La2Ru5B4 (Fmmm): theory against experiment

### Debye temperature
| source | value | notes |
|---|---|---|
| r²SCAN | 391 K | calculated |
| experiment | 369 K | Sr2Rh5B4-type orthorhombic, ceramic, calorimetric, heat capacity |